First-principles data

Calculations on tetragonal Ga₂Te₅ (I4/m, tetragonal) (temperature: 600, bands: hse06, carriers: holes, doping: 19) with phonons at Γ and the response to a field (r2SCAN+rVV10) yield a static dielectric constant used in AMSET of 22.0 and an effective polar phonon energy of 19 meV.
Calculations on orthorhombic Cs₂ZnBr₄ (Pnma, orthorhombic) with r2SCAN+rVV10 yield a volume per atom of 36.8 Å^3/atom. In experiments on it, the volume is 38.24 Å³/atom (diffraction).
With r2SCANh, we obtain for orthorhombic SnGeS₂ (Pmc2₁, orthorhombic) a magnetic moment per atom of 0.00 μB/atom.
Calculations on monoclinic (NO₂)B₂F₇ (C2, monoclinic) with DFT-HSE06 yield a calculated smallest direct band-gap energy Eg,dir of 6.22 eV.
With r2SCAN, harmonic, we obtain for rhombohedral CuGeAsSe (R3m, rhombohedral) a r2SCAN rms vibrational amplitude of Ge per Cartesian direction at 298 K of 0.092 Å.
Calculations on hexagonal PrCuIn (P-62m, hexagonal) with DFT-r2SCAN yield a G-modulus of 30 GPa and a Young's modulus E of 79 GPa.
With DFT-r2SCAN, we obtain for orthorhombic ScHf₂N₂ (Immm, orthorhombic) a formation energy per atom of -1.59 eV/atom.
Calculations on orthorhombic Be₂Ga₂O₅ (Ima2, orthorhombic) with DFT-PBEsol yield a volume per atom of 8.7 Å^3/atom.